alpha-elemental tin, at 2 GPa
functional: PBEsol
ν (Hill average): 0.312
longitudinal sound velocity v$_{l}$ (polycrystalline): 3.697 km s⁻¹
transverse elastic wave velocity in the polycrystal: 1.931 km s⁻¹
Debye temperature Θ$_{D}$ from the average sound velocity: 199.5 K
expt.: Sn (I41/amd) at ambient pressure: Poisson's ratio 0.33 (293 K, annealed), longitudinal speed of sound 3.32 km/s (polycrystal, 295 K), transverse speed of sound 1740 m/s, or 1.74 km/s; Sn (gray, Fd-3m) at ambient pressure: Debye temperature 210 K (calorimetric, low-temperature limit)

zinc-blende GaP [F-43m], at 1 GPa
functional: PBEsol
reciprocal of the direction-averaged inverse hole effective mass: 0.211 m_0
expt.: GaP (sphalerite, F-43m) at ambient pressure: hole mass 0.67 m_e